compound, space group, case, method, remark, calculated band gap [eV], experiment
Mn5Ga2Sn, I-4m2, -, PBEsol, not the ground state, 0.00, -
tetragonal BTO, P4mm, -, GW (G0W0@PBEsol), -, 3.44, band gap = 3.3 eV (tetragonal)
CuSnAgIn, Pmm2, -, r2SCAN, -, 0.00, -
In5AsSb4, R3m, +1.5% biaxial strain in the (0001) plane, r2SCAN, doubtful: the gap is so narrow that the bands may be crossed or inverted, 0.06, -
C38-type manganese aluminum germanide, -, -1% uniaxial strain along [100], PBEsol, -, 0.00, "unstrained MnAlGe (P4/nmm): band gap = 0 eV (metallic, no gap)"
TiNb2AlC2, P63/mmc, on the lattice of TiMo2AlC2, LDA, -, 0.00, -
Sr2Cr2O5, Pmmm, spins ferromagnetic, optB86b-vdW, -, 0.00, -
ordered CdAl0.5In1.5O4, R-3m, -, BEEF-vdW, -, 1.41, -